Computed values

As measured, SnS2 (P-3m1) has a formation enthalpy of -153.6 kJ/mol (berndtite, 298 K). We ran PBE+D3(BJ) on 2H-tin(IV) sulfide and found that its heat of formation is -0.53 eV atom⁻¹.
In the lab, Nb2O5 (α) shows an electron mass of 4 m_e (oxygen-deficient, n-type, Seebeck effect). We ran r²SCAN on niobia in #55 ([010] axis strained by +1%, remaining dimensions unchanged) (remark: doubtful: two programs disagree under PBEsol) and found that its CBM effective mass is 1.03 m0.
When Rb$_{2}$KCs$_{3}$Cl$_{3}$Br$_{3}$ in #35 (under biaxial strain of +2.4% in the (010) plane) is calculated with PBE+D3, the calculated VBM–CBM gap is 4.10 eV.
We ran MACE-MPA-0 (machine-learned potential) on Sc$_{2}$AlLaO$_{6}$ in #164 and found that its V/N is 13.3 Å3/atom.
Measurements on unstrained InSb (zincblende, F-43m) find a band gap of 0.18 eV (298 K). When zinc-blende InSb in F-43m (+2% biaxial strain in the (111) plane, other dimensions held) is calculated with HSE (remark: doubtful: the gap is so narrow that the bands may be crossed or inverted), the calculated minimum vertical band gap is 0.063 eV.
When CuAlInO$_{4}$ in #160 is calculated with SevenNet-l3i5 (machine-learned potential), the V/N is 11.5 Å3/atom.
In experiments on BaRuO3 (Pm-3m) at ambient pressure, a = 4.006 Å (powder X-ray diffraction). We ran GGA-PBEsol on cubic perovskite barium ruthenium trioxide (pressurized to 6 GPa) and found that its cell length a is 3.931 Å, its ρ$_{calc}$ is 7.828 g cm⁻³, its average distance from each atom to its closest neighbor is 2.128 Å, its shortest Ru–neighbor distance in the first coordination shell is 1.966 Å, its longest Ru–neighbour distance in the first coordination sphere is 1.966 Å and its dilatation ΔV/V is -2.979 %.
When Al$_{3}$GaAu$_{2}$ in #47 (pressurized to 6 GPa) is calculated with GGA-PBEsol (remark: doubtful: it relaxed to a cell whose proportions differ from the given one's by over 8%), the mean density of states in a window of roughly ±0.2 eV centred on E$_{F}$ is 0.323 states/eV per atom.
When SrBaHf2O6 in P4/mmm is calculated with SevenNet-l3i5 (machine-learned potential), the VRH shear modulus G is 96.66 GPa, the polycrystalline Young's modulus (Hill) is 241.5 GPa, the elastic constant C$_{11}$ is 321.9 GPa, the elastic constant C$_{12}$ is 81.16 GPa, the elastic constant C$_{13}$ is 79.35 GPa and the elastic constant C$_{33}$ is 322.3 GPa.
We ran GGA-PBEsol on In3GaN2As2 in P-4m2 and found that its V/N is 19.9 Å3/atom.
When HfO2 (monoclinic, P21/c) is measured, the smallest direct gap is 5.61 eV (powder, 300 K, diffuse reflectance). We ran SCAN on antipolar orthorhombic hafnium dioxide and found that its calculated minimum vertical band gap is 4.452 eV.
When AgGaSeTe in Cc is calculated with GGA-PBEsol, the V/N is 27.0 Å3/atom.